Simulation summary

Task: estimate the PET-OMat-S (machine-learned potential) result for cubic HgAg6Cl8 [Fm-3m].
Answer: average volume per atom 23.6 Å3/atom

Q: What does rev-vdW-DF2 give for hexagonal WTaS4 [P-6m2]?
A: The average volume per atom is 18.6 Å3/atom.

Task: estimate the DFT-PBE result for anatase TiO2 (4 GPa).
Answer: average volume per atom 11.4 Å3/atom
In the lab, TiO2 (I41/amd) at ambient pressure shows a volume of 11.35 Å³/atom (298 K, diffraction).

Task: estimate the DFT-PBEsol result for monoclinic ordered PbSe0.5Te0.5 [C2/m] (C2/m ordering).
Answer: average volume per atom 30.9 Å3/atom

Task: estimate the DFT-PBE result for orthorhombic Ca2PtZn [Amm2] (-1.6% axial strain in the [010] direction).
Answer: average volume per atom 24.7 Å3/atom

Q: What does SevenNet-l3i5 (machine-learned potential) give for rhombohedral Zn3SiO5 [R3m]?
A: The average volume per atom is 11.8 Å3/atom.

Q: What does PBE+U give for Cr2Sb3Nb3O14 [R-3m]?
A: The average volume per atom is 12.0 Å3/atom.

Task: estimate the MACE-MPA-0 (machine-learned potential) result for SiO2 [Pna21] (-0.8% uniaxial strain along [001]).
Answer: average volume per atom 15.6 Å3/atom
In experiments on unstrained SiO2 (P3221), the volume is 12.57 Å³/atom (diffraction).